{"compound": "NaYAsBr", "space_group": "P4/mmm", "system": "ε_biax = -3% in the (001) plane", "method": "GGA-PBEsol", "remark": "without LO-TO splitting", "highest phonon wavenumber at q = 0 (without LO–TO splitting) [cm^-1]": 226}
{"compound": "Co", "space_group": "Fd-3m", "experiment": "Co (P63/mmc): ordered moment 1.71 μB (powder, for Co)", "method": "PW91", "average DOS within approximately ±0.2 eV of the Fermi level [states/eV per atom]": 1.143, "spin polarisation near the Fermi level [%]": -73.51, "highest spin moment of any atom [μ_B]": 1.844}
{"compound": "Zr3SnS8", "system": "free-standing 2D crystal", "method": "r²SCAN", "electron affinity (EA) [eV]": 6.47}
{"compound": "niobia (Nb2O5)", "space_group": "Pmm2", "system": "ε_biax = +3% in the (001) plane", "experiment": "unstrained Nb2O5 (C2/c): volume 11.91 Å³/atom (diffraction)", "method": "GGA-PBE", "volume [Å³ per atom]": 13.2}
{"compound": "SnPBr", "space_group": "P3m1", "system": "using the SnAsBr cell parameters", "method": "rVV10", "theoretical minimum vertical band gap [eV]": 0.810}
{"compound": "ZrTi5N6", "space_group": "C2/m", "system": "ε_biax = -3% in the (001) plane", "method": "GFN1-xTB (tight binding)", "ΔE vs. the undeformed cell [meV/atom]": 23.12, "half-trace of the in-plane stress tensor (compression negative) [GPa]": -14.51}
{"compound": "YInSiGeO7", "space_group": "P1", "method": "LDA", "remark": "doubtful: it includes the strain energy of another functional's geometry", "formation energy from the elements [eV per atom]": -2.76}
{"compound": "InSc3SeTe5", "system": "free-standing 2D crystal", "method": "GGA-PBEsol", "average nearest-neighbor distance ⟨d_NN⟩ [Å]": 2.832, "z_max − z_min of the atomic positions [Å]": 7.470, "a-axis length [Å]": 3.800, "unit-cell parameter b [Å]": 13.80, "average distance from the In site to its 7 nearest neighbors [Å]": 3.158}